Na3YF8 (space group Immm) | HSE | maximum absolute local magnetic moment on F (atomic-sphere integration) 0.27 μB
Rb3VBr6 (space group P2_1/c) | HSE | maximum absolute local magnetic moment on V (atomic-sphere integration) 1.84 μB
C24H16Cl2CuN2O4 (space group P-1) | HSE | maximum absolute local magnetic moment on Cu (atomic-sphere integration) 0.72 μB
CdCl2-type NiI2 (space group R-3m) | HSE | maximum absolute local magnetic moment on Ni (atomic-sphere integration) 1.54 μB | maximum absolute local magnetic moment on I (atomic-sphere integration) 0.15 μB; vs experiment: ordered moment = 1.6 μB (for Ni, at 4.2 K)
Co3O2F4 (space group P-1) | HSE | maximum absolute local magnetic moment on Co (atomic-sphere integration) 2.96 μB | maximum absolute local magnetic moment on O (atomic-sphere integration) 0.21 μB
AgNb2O6 (space group P2_1/c) | HSE | maximum absolute local magnetic moment on Ag (atomic-sphere integration) 0.51 μB
TlVSbCl6 (space group P312) | HSE | maximum absolute local magnetic moment on V (atomic-sphere integration) 2.50 μB
FeUCl6 (space group C2/m) | HSE | maximum absolute local magnetic moment on Fe (atomic-sphere integration) 3.62 μB | maximum absolute local magnetic moment on U (atomic-sphere integration) 1.87 μB
ZnMnIn2F6 (space group Fm-3m) | HSE | maximum absolute local magnetic moment on Mn (atomic-sphere integration) 4.29 μB
CoNb2O6 (space group C2/m) | HSE | maximum absolute local magnetic moment on Co (atomic-sphere integration) 2.61 μB
Mn3SnO8 (space group P2) | HSE | maximum absolute local magnetic moment on Mn (atomic-sphere integration) 2.63 μB
K2NaMnCl6 (space group I4/m) | HSE | maximum absolute local magnetic moment on Mn (atomic-sphere integration) 3.73 μB